[TPSS] NaLaZr2O6 (space group P4/mmm): calculated VBM–CBM gap = 3.3 eV
[PBE] Gd3InN (space group Pm-3m): V/N = 23 A^3/atom; vs experiment: volume 23.00 Å³/atom (diffraction)
[PBE+D3(BJ)] Sn4Se5S3 (space group Cm), uniaxial strain ε = +3% along [001] (remark: doubtful): mean high-frequency relative permittivity = 9.942, direction-averaged n(0) = 3.153
[PBE+D3(BJ)] HfZrCl8 (space group P2): unit-cell edge length a = 6.209 Å, b-axis length = 7.430 Å, unit-cell parameter c = 6.345 Å, density = 3.312 g cm⁻³, mean nearest-neighbour distance = 2.389 Å, ∠(a, c) of the conventional cell = 108.6 deg
[PBEsol] GeSi3O8 (space group Fmm2), P = 12 GPa: directional harmonic mean hole mass ⟨1/mh*⟩⁻¹ = 1.879 m_0
[PBEsol] dhcp Al (space group P63/mmc): minimum optical phonon frequency ω_min at the Γ point (imaginary modes negative) = 82.38 1/cm
[PBE] fluorite-type AuIn2: V/N = 25 A^3/atom; vs experiment: volume 22.91 Å³/atom (diffraction)
[RPBE] Li2AgAl (space group Fm-3m), on the lattice of Li2AgSn (remark: without LO-TO splitting): highest-frequency Γ mode without LO–TO splitting = 317 1/cm